marcasite-type RuAs2 (100) surface, 8.1 Å thick layer by LDA -> WF 5.04 eV
BiSbSe2Te in R3m, sheet, 1 layer by r²SCAN+rVV10 -> cleavage energy 0.31 J m⁻²
SrHBr in P4/nmm, (100) surface, 10.5 Å film by r2SCAN -> electron affinity 1.20 eV
Sn2BiNaO6 in R3, H(i)^0, 30-atom host supercell by PBEsol -> greatest distance moved by any host atom 0.579 Å
ZrBr2Cl2 in P2 by HSE06@PBE -> calculated electronic band gap 4.20 eV
SnGe2SiO8 in P2 by PBE -> direction-averaged optical dielectric constant 4.453, static refractive index n(0) averaged over directions 2.110
YTh3N4 in Pm-3m by PBEsol -> compression modulus 187 GPa
Ga2Te5 (100) surface in I4/m, 7.9 Å thick layer by PBEsol -> electron affinity 4.16 eV
CdCl2 in R-3m, Cl(i)^0, supercell of 48 atoms, under cadmium-rich conditions by r²SCAN+D3(BJ)-ATM (remark: doubtful: it includes the strain energy of another functional's geometry) -> formation energy 3.81 eV
PbTe in I4/mmm, neutral Te vacancy, under +1% of biaxial strain in the (001) plane, 32-atom cell, Pb-rich by PBEsol (remark: doubtful) -> formation energy 1.41 eV
Ga3P2As (11-20) surface in P3m1, 3.9 Å thick layer by HSE06@PBE -> calculated direct gap Eg,dir 2.663 eV
B4N3As in Pmm2 by PBEsol -> DOS near EF (about ±0.4 eV) 0.043 states/eV per atom
Al3Ag2 (001) surface in C2/m, 5.0 Å thick layer by PBE -> surface formation energy 0.88 J m⁻²
Al2Ga2PN3 in Fmm2 by optB88-vdW -> effective mass of electrons 0.22 mₑ
LiAg in R-3m by LDA -> calculated electronic band gap 0.00 eV
Cs2Pt3S4 in Fmmm by RPBE (remark: doubtful: it relaxed to a cell whose proportions differ from the given one's by over 8%) -> effective mass of electrons 1.22 mₑ
CuNbZrLi in Pmm2 by r2SCAN -> DOS near EF (about ±0.2 eV) 0.723 states/eV per atom
NiSi2 in Fm-3m, Ni(Si)^0, 24-atom host supercell by PBE -> DOS near EF (about ±0.4 eV) 0.332 states/eV per atom
Al2SeS, sheet by PBE -> E_vac − E_VBM 5.98 eV
SbPO4 in P21/m, sheet, 2-layer by PBE+D3(BJ) (remark: doubtful) -> reciprocal of the direction-averaged inverse hole effective mass 1.563 mₑ
Ti7HfSi8 in Pm, titanium-site vanadium (site 7 of 7), site fraction 1/14 by r2SCAN -> DOS near EF (about ±0.4 eV) 0.380 states/eV per atom
Al6As5P in Cm, (010) surface, 12.1 Å film by HSE06@PBE -> calculated electronic band gap 1.72 eV
Janus PtSSe by r2SCAN (remark: doubtful) -> DOS near EF (about ±0.2 eV) 0.115 states/eV per atom
InGaAlAs3 in Imm2, (010) surface, 8.2 Å film by PBEsol -> surface formation energy 0.66 J m⁻²
L10 CuAu in P4/mmm by PBEsol -> atomic volume 14.2 A^3/atom; vs measured: volume = 14.39 Å³/atom (diffraction)
Na4SeS in P4/mmm by PBEsol -> direction-averaged optical dielectric constant 3.764, static refractive index n(0) averaged over directions 1.940, birefringence (ne − no) 0.000
CdZnMg5Se7 in Imm2, V(Mg)^0 (site 3 of 5), relative to the pure elements, supercell of 28 atoms by PBEsol -> formation energy 4.13 eV
RuNiSi4 in P4/mmm, (101) surface, 9.6 Å film by PBE -> WF 4.99 eV
AlGa3P4 in Amm2, V(P)^0 (next to 1 Al and 3 Ga), 32-atom host supercell by PBE -> mean radial displacement of the defect's first coordination shell (positive outward) -0.176 Å, greatest distance moved by any host atom 0.240 Å
Al3In2P3As2 (11-20) surface in R3m, 6.1 Å thick layer by PET-MAD-S 1.6 (machine-learned potential) -> surface formation energy 0.84 J m⁻²
Cu2InAlO4 in C2/m by MACE-MPA-0+D3(BJ) (machine-learned potential) -> compression modulus 147 GPa
W2ReO9 in Cmmm, neutral O vacancy (site 2 of 4), 24-atom cell, from the pure elements by PBE -> formation energy 4.13 eV